Computed values

## Bi<sub>3</sub>Te<sub>4</sub> (bismuth telluride) (space group #166)
LDA results
density: 8.31 g/cm^3
energy above the lowest-energy combination of other phases: 45 meV atom⁻¹
total DOS at the Fermi energy: 0.45 per eV per atom

## Np-In compound NpIn<sub>3</sub> (space group #221)
r²SCAN results
highest magnetic moment on any atom: 3.84 μB
magnetisation μ<sub>0M</sub>: 0.00 T
magnitude of the spin polarisation of the Fermi-level density of states: 0.00 %
experimental value: ordered moment 1.5 μB (for Np, 4 K, Mössbauer spectroscopy)

## Ga<sub>5</sub>As<sub>3</sub>Te<sub>3</sub> (space group #8)
HSE06 results
volume per atom: 26.5 Å^3/atom

## Na<sub>4</sub>F<sub>3</sub> (sodium fluoride) (space group #166)
r²SCAN results
net magnetic moment μ: 0.00 μB/atom

## Cd<sub>3</sub>TeSe<sub>2</sub> (space group #9)
the study of doping limits (r2SCAN+rVV10, against HSE06's band edges) results
n-type Fermi-level pinning position below the conduction band edge: -0.683 eV
p-type Fermi level limit above E<sub>v</sub>: -0.09 eV

## TlCu<sub>6</sub>S<sub>4</sub> (thallium copper sulfide) (space group #139), (001)-oriented surface
RPBE results
remark: on (001), next to S
DFT-RPBE energy of side-by-side O<sub>2</sub> dissociation products: -0.76 eV

## Cs<sub>3</sub>AcF<sub>6</sub> (cesium actinium fluoride) (space group #14)
an optimally tuned hybrid with spin-orbit coupling results
theoretical band gap: 10.05 eV

## Mg-Pd-Ga compound Mg<sub>3</sub>Pd<sub>2</sub>Ga<sub>9</sub> (space group #71)
r2SCAN+rVV10 results
net magnetic moment μ: 0.00 μB/atom

## HfCo<sub>4</sub>Ge<sub>2</sub> (hafnium cobalt germanide) (space group #136)
r²SCAN results
volume per atom: 13.3 Å^3/atom

## Ho<sub>2</sub>Ir<sub>2</sub>Si (holmium iridium silicide) (space group #71), elements: metals
r²SCAN results
lowest energy change on exchanging the positions of two dissimilar atoms: 1.15 eV

## Gd2Os (space group I4/mmm)
r2SCAN+rVV10 results
B<sub>0</sub>: 60 GPa

## Ba2CdO3 (space group Immm)
r²SCAN results
electron DOS mass: 1.33 m_0
hole density-of-states effective mass: 3.55 m_0
minimum interband spacing to the next-higher band over near-edge electron states: 1.93 eV
effective electron mass m<sub>n</sub>* in the direction of lowest mass: 0.42 m_0
largest principal value of the conduction-band effective mass tensor: 2.00 m_0
splitting between the spin-up and spin-down conduction band minima: 0.00 eV

## Al<sub>5</sub>Ge (aluminum germanide) (space group #65), N interstitial (N<sub>i</sub>)
r²SCAN results
binding energy E<sub>b</sub> of one inserted N atom: 1.09 eV
volume occupied by a single inserted N atom: 12.1 Å3
total magnetic moment of the cell with one extra N atom relative to the pristine cell: 0.00 μB

## Pt2Mo-type VNi2 (space group Immm)
r²SCAN results
density: 8.40 g/cm^3
energy above the lowest-energy combination of other phases: -11 meV atom⁻¹
E<sub>coh</sub> per atom: 4.86 eV/atom
total DOS at the Fermi energy: 0.82 per eV per atom

## MgZnGe (space group P4/nmm)
r²SCAN results
average vacancy-set energy: 0.16 eV

## HgCd3S4 (space group P-43m), (110) surface
r2SCAN+rVV10 results
specific surface energy: 0.53 J m-2

## Pr-Ni compound Pr<sub>5</sub>Ni<sub>19</sub> (space group #166)
r²SCAN results
volume per atom: 14.4 Å^3/atom

## tetragonal strontium nickel molybdate
PBE0 results
ΔH<sub>f</sub>: -2.42 eV/atom
experimental value: formation enthalpy -2418 kJ/mol (powder, 298.15 K, drop solution calorimetry)

## TlNdTe<sub>4</sub> (thallium neodymium telluride) (space group #125)
r2SCAN+rVV10 results
volume per atom: 34.0 Å^3/atom

## Gd<sub>16</sub>Bi<sub>15</sub>AlO<sub>48</sub> (gadolinium bismuth aluminum oxide) (space group #146)
r²SCAN results
remark: the magnetic order is undecided
highest magnetic moment on any atom: 6.88 μB
magnetisation μ<sub>0M</sub>: 0.00 T
magnetic energy difference ΔE = E<sub>other</sub> − E<sub>FM</sub> (lowest-energy other order): -3 meV per magnetic atom

## ramsdellite-type titanium(IV) oxide, (100)-oriented surface
r²SCAN results
ionization potential (IP): 8.28 eV
experimental value: TiO2 (anatase, I41/amd): ionisation energy 7.3 eV (valence band maximum relative to vacuum)

## AgHg<sub>2</sub>AlSe<sub>4</sub> (silver mercury aluminum selenide) (space group #121), H interstitial (H<sub>i</sub>)
r2SCAN+rVV10, against HSE06's band edges results
formation energy of H_i⁺ at the VBM: 0.44 eV

## Zr<sub>4</sub>SiN<sub>2</sub> (space group #63), (130)-oriented surface
RPBE results
DFT (RPBE) adsorption energy for H*: -1.27 eV

## BaZn(CO<sub>3</sub>)<sub>2</sub> (space group #148)
HSE06 results
theoretical band gap: 5.81 eV